(110) Ru₂WTi surface (space group P4/mmm, No. 123), film 10.4 angstroms in thickness by r2SCAN -> density of states within about 0.2 eV of the Fermi level 0.863 states/eV per atom
LuMg (space group P6̄m2, No. 187) by PET-MAD-S 1.6 (machine-learned potential) -> volume 26 Å³/atom; vs measured: LuMg (Pm-3m): volume 25.89 Å³/atom (diffraction)